Computed values

## trigonal NaSnIrH6 (P3m1)
PBEsol results
elastic stiffness constant C13: 10.67 GPa
elastic stiffness constant C33: 22.75 GPa
elastic stiffness constant C44: 1.15 GPa
VRH Poisson's ratio: 0.410

## VNi (P4/mmm)
WC results
mean density of states in a window of roughly ±0.2 eV centred on EF: 0.943 states/eV per atom
average Fermi velocity: 3.535 10⁵ m/s

## orthorhombic La2OTeS (Ima2)
DD-r2SCANH results
calculated band-gap energy: 1.8 eV

## rhombohedral Hf2GaC (R-3m)
HSE06 results
mean density of states in a window of roughly ±0.2 eV centred on EF: 0.230 states/eV per atom
average Fermi velocity: 6.624 10⁵ m/s

## tetragonal Ni2CuAl (P4/mmm)
PBEsol+DMFT results
largest local d moment surviving at long times in the paramagnet: 0.024 μB
max. d-shell μ_inst: 0.961 μB
effective mass enhancement: 1.228

## rhombohedral Sr2AsBr (R-3m), +2.4% biaxial strain in the (0001) plane
r²SCAN results
energy relative to the unstrained structure: 7.708 meV atom⁻¹
average in-plane normal stress (+ tensile, − compressive): 1.508 GPa

## tetragonal PbSr3S4 (P4/mmm)
PBEsol results
mean atomic volume: 26 Å³ per atom

## CaLaNi2Si4 (Amm2), +1% biaxial strain in the (100) plane
PBEsol results
frequency of the lowest Γ-point optical mode (negative values denote imaginary frequencies): 115.4 1/cm

## Ruddlesden–Popper Sr3Ti2O7 (I4/mmm), -0.8% biaxial strain in the (001) plane
r²SCAN results
calculated band-gap energy: 2.4 eV
expt.: unstrained Sr3Ti2O7 (I4/mmm): band gap 3.44 eV (powder, 295 K, diffuse reflectance)

## tetragonal La2Pd2PBiO2 (P4mm)
PBEsol results
mean density of states in a window of roughly ±0.2 eV centred on EF: 0.485 states/eV per atom

## rhombohedral Mg4S3O5 (R3)
LDA results
remark: doubtful
CBM effective mass: 1.23 m_0

## tetradymite (Bi2Te2S) (R-3m), +2.4% shear strain between [11-20] and [0001]
rev-vdW-DF2 results
frequency of the lowest Γ-point optical mode (negative values denote imaginary frequencies): 37.51 1/cm

## monoclinic Cd2Sn2AsSb3 (C2), +3% uniaxial strain along [100], other dimensions held
GAM results
energy relative to the unstrained structure: 4.735 meV atom⁻¹
uniaxial stress σ (positive in tension): 1.548 GPa

## tetragonal V7Cr (I4/mmm), +1.5% biaxial strain in the (001) plane
HSE06 results
calculated band-gap energy: 0.0 eV

## Na2AgAsSe4 (I-4)
HSE06 results
mean atomic volume: 27 Å³ per atom

## triclinic Ag2ScGaSSe3 (P1)
PBEsol results
frequency of the lowest Γ-point optical mode (negative values denote imaginary frequencies): 19.92 1/cm
relative permittivity εr (electronic contribution, averaged over directions): 8.084
static refractive index n(0) averaged over directions: 2.843